At the DFT-r2SCAN level, ZrTi7N8 in Fm-3m shows a plasma energy (minimum over polarisation directions) of 7.22 eV, a ratio of the second-largest to the largest principal plasma energy of 1, a solar absorption efficiency of a flat surface of 23 %, a light transmittance τv of a layer of thickness 10 nm under daylight illumination of 72 %, a −ε1/ε2 at 633 nm of 4.06 and a reflectivity R(λ = 633 nm) of 87 %. According to r2SCAN+rVV10, orthorhombic Ca2Ge has a magnetic moment per atom of 0.00 μB per atom. At the DFT-r2SCAN level, Y6PtS5 in C2/m shows a lowest principal value of ρe-ph at room temperature from the r2SCAN functional of 52.96 μΩ·cm. At the r2SCANh level, Mg2HgSe3 in Cc shows a calculated band gap Eg of 2.27 eV. According to DFT-HSE06, Ag2ZnSnTe4 in I-4 has a calculated min. direct gap of 0.85 eV and a calculated band gap in the presence of spin-orbit coupling of 0.62 eV. At the DFT-r2SCAN level, Ca2Au6Si in Fm-3m shows a calculated density of 11.69 g/cm3, an energy relative to competing phases of 57 meV per atom, a cohesive energy Ec of 3.81 eV per atom and a DOS(EF) of 0.32 per eV per atom. According to DFT-HSE06, LiLuW2O8 in P2/c has a calculated min. direct gap of 5.21 eV. According to DFT-HSE06, YAlCO in R-3m has a mean atomic volume of 13.3 A^3/atom. At the DFT-PBEsol level, C54 TiSi2 shows a mean atomic volume of 13.8 A^3/atom. Experiment gives it a volume of 14.14 Å³/atom (diffraction). According to DFT-r2SCAN, BaZnMoF7 in P21/c has an E_form of -3.10 eV per atom. At the r2SCAN+rVV10 level, P(0 0 1) surface in P-1 shows a surface energy σ of 0.14 J/m^2. According to Meep, on r2SCAN with the gap of HSE06, Na2Ti3O7 in P21/m has a zone efficiency of a planar lens at 532 nm of 30.3 %. At the r2SCAN+rVV10, with independent particles level, RhAuBi4 in P4/mmm shows an Im(ñ) of the film at 248 nm of 2.38 and a film n at 248 nm of 1.49. According to HSE06+D3, Al2SiTe in I-42d has a calculated min. direct gap of 1.51 eV, a calculated density of 3.43 g/cm3 and an energy relative to competing phases of 70 meV per atom. According to AMSET without the carriers' screening of phonons (r2SCAN's bands fitted to HSE06's, with spin-orbit coupling), cristobalite-like GeSe2 in I-42d has a polar optical phonon (POP) fraction of intrinsic hole scattering at 900 K of 89 %, a p-type power factor anisotropy at 900 K (AMSET, best-axis peak over worst-axis value at the same doping) of 1.3, a maximum p-type power factor along the best axis at 900 K from AMSET of 8.8 μW/(cm K²), an AMSET electrical conductivity at 900 K for a hole concentration of 10¹⁹ cm⁻³ of 6 S/cm and a hole drift mobility μ computed using AMSET at a carrier density of 10¹⁹ cm⁻³ and 900 K of 4 cm²/Vs. According to DFT-r2SCAN, Mg2CdZn2S5 in Cmc21 has a calculated density of 3.43 g/cm3, an energy relative to competing phases of 17 meV per atom and a cohesive energy Ec of 3.43 eV per atom.